| formula | symmetry | system | experiment | theory | remark | volume [Å³ per atom] |
|---|---|---|---|---|---|---|
| cubic perovskite RbPbCl₃ | - | at a pressure of 1 GPa | - | r2SCAN meta-GGA | - | 35 |
| zinc-blende Si₀.₅Ge₀.₅ | F4̄3m, #216 | - | - | GFN1-xTB (tight binding) | - | 23 |
| Re1 Te2 | Pa3̄, #205 | biaxial ε∥ = -1.6%, (110) plane | - | DFT (PBE) | - | 23 |
| AlB5As6 | Pm | +3% biaxial strain in the (100) plane | - | GFN1-xTB (tight binding) | - | 15 |
| Ba1 O2 P1 Ta1 | P4/mmm, #123 | - | - | TPSS | - | 17 |
| wurtzite GaAs | P6₃mc, #186 | - | GaAs (F-43m): volume 22.59 Å³/atom (diffraction) | DFT (PBEsol) | - | 23 |
| ordered Sn₀.₅Si₀.₅O₂ | C2, #5 | - | - | PET-OMat-S (machine-learned potential) | - | 19 |
| Ag1 La1 | Pm3̄m, #221 | - | volume 26.58 Å³/atom (diffraction) | DFT (PBEsol) | - | 26 |
| K1 P1 Zn1 | P6₃/mmc, #194 | biaxial ε∥ = +1%, (0001) plane | unstrained K1 P1 Zn1 (P63/mmc): volume 24.48 Å³/atom (diffraction) | DFT (PBE) | - | 25 |
| Ge1 Si5 | P3m1, #156 | - | - | RPBE | - | 21 |
| HfZrGeSnO8 | I-4 | - | - | DFT (PBE) | - | 11 |
| As2 Ni2 Tm1 | P3₂21, #154 | - | - | DFT (PBE) | - | 18 |
| matlockite (PbFCl) | P4/nmm, #129 | - | volume 20.31 Å³/atom (diffraction) | CHGNet 0.3.0 (machine-learned potential) | - | 21 |
| Ge1 Si11 | Cm, #8 | biaxial ε∥ = -1.6%, (001) plane | - | DFT-LDA | - | 19 |
| Ga1 Ir4 Sr2 Zr2 | C2/m, #12 | - | - | PET-MAD-S 1.6 (machine-learned potential) | doubtful: it relaxed to a cell whose proportions differ from the given one's by over 8% | 21 |
| ordered GaP₀.₄As₀.₆ | Cm, #8 | - | - | PET-MAD-S 1.6+D3(BJ) (machine-learned potential) | - | 21 |
| Lu1 Nb1 O4 | P4̄m2, #115 | - | - | PET-OMAD-S (machine-learned potential) | - | 11 |
| Hf3 N4 Nb1 | C2/m, #12 | biaxial ε∥ = -1.2%, (010) plane | - | DFT (PBEsol) | - | 11 |
| ordered AuGa₀.₂₅Al₁.₇₅ | R3m, #160 | - | - | MACE-MPA-0 (machine-learned potential) | - | 19 |
| Al1 Co4 Mo1 | F4̄3m, #216 | - | - | DFT (PBEsol) | - | 11 |
| Ge3Si | C2/m | - | - | DFT (PBE) | - | 23 |
| Hf1 O6 Pb2 Ti1 | P4mm, #99 | - | - | PBEsol+U | - | 13 |
| B1 La1 N1 Ni1 | P4/nmm, #129 | biaxial ε∥ = +1.5%, (100) plane | unstrained B1 La1 N1 Ni1 (P4/nmm): volume 13.29 Å³/atom (diffraction) | DFT (PBE) | - | 13 |
| ordered Sn₀.₂Si₀.₈C | Imm2, #44 | - | - | PET-OMAD-S (machine-learned potential) | - | 11 |